First-principles data

LAK predicts that AgCuSb (F-43m) (-4.5% (001) biaxial strain) has a mean atomic volume of 20.5 Å³/atom.
PBEsol gives LaAgIn5 (P4/mmm) a mean atomic volume of 25.0 Å³/atom.
MS1 predicts that BeCd2O3 (Imm2) (-0.8% biaxial strain in the (001) plane) has a mean atomic volume of 12.5 Å³/atom.
HSE06+D3(BJ) predicts that La3YO4Br2I2 (I4mm) has a mean atomic volume of 22.1 Å³/atom.
HSE06 gives chalcopyrite MgSiAs₂ a mean atomic volume of 23.3 Å³/atom.
r2SCAN+D3(BJ)-ATM predicts that HfTi2SiO8 (Cmm2) has a mean atomic volume of 10.2 Å³/atom.
r2SCAN+rVV10 gives Ba2CoIn (R3m) a mean atomic volume of 38.9 Å³/atom.
HSE06 gives PtPd₆Cu (Fm-3m) a mean atomic volume of 14.6 Å³/atom.
PET-MAD-S 1.6 (machine-learned potential) predicts that Cd₂SnS₂Te (P3m1) has a mean atomic volume of 24.1 Å³/atom.
r2SCAN+D3(BJ)-ATM gives MgBeZn2Se4 (P3m1) a mean atomic volume of 21.9 Å³/atom.
HSE06 predicts that CdSnSb₂ (I-42d) (-1.2% (100) biaxial strain) has a mean atomic volume of 34.4 Å³/atom.
r²SCAN gives Ti₂NbV₃N₆ (R3) a mean atomic volume of 9.4 Å³/atom.
BEEF-vdW gives BeZn₃S₄ (P-43m) a mean atomic volume of 18.9 Å³/atom.
MACE-MPA-0 (machine-learned potential) gives Ti₂TaSi₃ (P2/m) a mean atomic volume of 14.8 Å³/atom.
LDA gives NiO (R-3m) a mean atomic volume of 8.4 Å³/atom. Measurements on NiO (Fm-3m) find a volume of 9.11 Å³/atom (diffraction).
PBEsol predicts that MgGe₂S₂Se (I4/mmm) has a mean atomic volume of 19.5 Å³/atom.